First-principles data

HSE06 hybrid DFT gives lead hafnium oxide [#161] a theoretical min. direct gap of 4.02 eV. When PbHfO3 (perovskite, Pbam) is measured, the band gap is 3.4 eV (optical measurement).
HSE06 hybrid DFT gives LiBeN [R3m] a theoretical min. direct gap of 4.08 eV.